First-principles data

Compound & Space group & Case & Theory & Remark & Result & measured \\
\hline
Ge3Si7 & R3m, #160 & (0001) plane strained biaxially by -0.75% & DFT (r2SCAN) & without LO-TO splitting & highest-frequency Γ mode without LO–TO splitting 507 cm⁻¹ & Ge3Si7 (alloy, Fd-3m): highest zone-centre phonon 499 cm⁻¹ (film, Raman) \\
Cu2Si & Immm, #71 & - & DFT-PBEsol & - & cell volume per atom 11.9 Å³ per atom & - \\
Ca3AlO & Pm-3m & +0.5% uniaxial strain along [110] & DFT (LDA) & - & average DOS within approximately ±0.2 eV of the Fermi level 0.740 states/eV per atom & - \\
HfNiGe & Pnma, #62 & - & DFT-PBEsol & - & average DOS within approximately ±0.4 eV of the Fermi level 0.397 states/eV per atom & - \\
Co2HfSi2 & I4/mmm & +3.6% shear strain between [100] and [001] & MACE-MPA-0 (machine-learned potential) & without LO-TO splitting & highest-frequency Γ mode without LO–TO splitting 484 cm⁻¹ & - \\
Zr2PdPt3Al2 & P3m1, #156 & - & EAM (force field) & doubtful: it relaxed to a cell whose proportions differ from the given one's by over 8% & lowest optical phonon frequency at Γ (imaginary shown as negative) 43.79 cm⁻¹ & - \\
Ti3ZnCu2Ga6 & C2/m, #12 & - & PET-OMat-S (machine-learned potential) & - & heat of formation -0.38 eV atom⁻¹ & - \\
TiMo3S4Te4 & P3m1 & - & HSE06+D3(BJ) & - & stiffness matrix element C33 82.79 GPa; stiffness matrix element C44 23.76 GPa; Poisson's ratio (Voigt–Reuss–Hill average) 0.247 & - \\
W3VSi4 & Pmmm, #47 & - & DFT (r2SCAN) & - & average DOS within approximately ±0.2 eV of the Fermi level 0.589 states/eV per atom & - \\
In3Al2P2Sb3 & R3m, #160 & using the In3Ga2P2Sb3 cell parameters & PET-OMAD-S (machine-learned potential) & without LO-TO splitting & highest-frequency Γ mode without LO–TO splitting 340 cm⁻¹ & - \\
LaMoN3 & Cmcm, #63 & - & DFT-PBEsol & without LO-TO splitting & highest-frequency Γ mode without LO–TO splitting 917 cm⁻¹ & - \\
SnBiTe3 & R-3, #148 & - & r2SCAN+D3(BJ)-ATM & - & cell volume per atom 36.1 Å³ per atom & - \\
Hf2MoSiC4 & P3m1 & +2.25% uniaxial strain along [1-100] & hybrid DFT (HSE06) & - & average DOS within approximately ±0.2 eV of the Fermi level 0.193 states/eV per atom; energy difference ΔE with respect to the unstrained lattice 3.657 meV atom⁻¹; uniaxial stress (tension positive) 4.134 GPa & - \\
YNbO4 & Cmcm & - & DFT (r2SCAN) & - & lowest optical phonon frequency at Γ (imaginary shown as negative) 104.3 cm⁻¹; mean clamped-ion dielectric constant 3.425; n_∞ (orientational average) 1.851 & - \\
Bi4P2S3 & P-3m1, #164 & using the Bi4As2S3 cell parameters & rVV10 & - & lowest optical phonon frequency at Γ (imaginary shown as negative) -54.35 cm⁻¹ & - \\
HfRh2Zn & Fm-3m, #225 & - & DFT (r2SCAN) & without LO-TO splitting & highest-frequency Γ mode without LO–TO splitting 189 cm⁻¹ & - \\
BeZn4S5 & I-4m2, #119 & - & BEEF-vdW & - & effective mass of electrons 0.21 mₑ & - \\
ScMo5 & C2/m, #12 & (001) plane strained biaxially by -0.75% & DFT (r2SCAN) & - & cell volume per atom 16.1 Å³ per atom & - \\
Sc3CoAl3Sn2 & P-62m, #189 & using the Sc3CoAl3Ge2 cell parameters & DFT (r2SCAN) & - & ab-plane electron-phonon resistivity at 300 K 22.72 micro-ohm cm; phonon resistivity ρ_ph parallel to c at T = 300 K 22.43 micro-ohm cm; electron-phonon coupling strength λ 0.179; conduction-electron mean free path at 300 K 11.75 nm & - \\
MgCd5Te6 & Pm, #6 & - & PBEsol+D3(BJ) & - & heat of formation -0.31 eV atom⁻¹ & - \\
rutile-type ZrO2 & P42/mnm & +3% biaxial strain in the (001) plane & DFT-PBEsol & - & cell volume per atom 13.3 Å³ per atom & unstrained ZrO2 (P21/c): volume 11.88 Å³/atom (diffraction) \\
RbLaSeTe & R3m, #160 & - & DFT (r2SCAN) & without LO-TO splitting & highest-frequency Γ mode without LO–TO splitting 154 cm⁻¹ & - \\
VRh3 & Pm-3m, #221 & -2.4% [001] uniaxial strain & HISS & - & lowest optical phonon frequency at Γ (imaginary shown as negative) 137.7 cm⁻¹ & - \\
Nb2O2IBr3 & P1, #1 & +3% [010] uniaxial strain & rVV10 & - & cell volume per atom 24.6 Å³ per atom & - \\